formula; space group; case; method; V/N [Å3/atom]; experiment
Ge; C2/m; -; PBEsol; 24; Ge (Fd-3m): volume 22.63 Å³/atom (298 K, diffraction)
Mo3Co2NiSi3; P3m1; under uniaxial strain of +1% in the [1-100] direction; PBEsol; 14; -
FePd4Ni4; C2/m; under biaxial strain of -1% in the (100) plane; SevenNet-l3i5 (machine-learned potential); 13; -
CoPd2PtNi4; P4/mmm; -; PBEsol; 12; -
Sr4SiGe3; Cm; -; SevenNet-l3i5 (machine-learned potential); 29; -
FrRb2TaTe4; I-42m; -; PBEsol; 44; -
CaLaAuSSe2; Cmcm; -; r2SCAN; 25; -
Mg2Cd5S7; R3m; -; r2SCAN; 25; -
C2Si3; Imma; P = 3 GPa; r2SCAN; 12; -
In3Sb2Te; P6_3/mmc; -; r2SCAN; 29; -
Cs4CdZnGe2; C2/m; under biaxial strain of +3% in the (001) plane; PBEsol; 39; -
TaNbC2; C2/m; R-3m order; r2SCAN; 11; -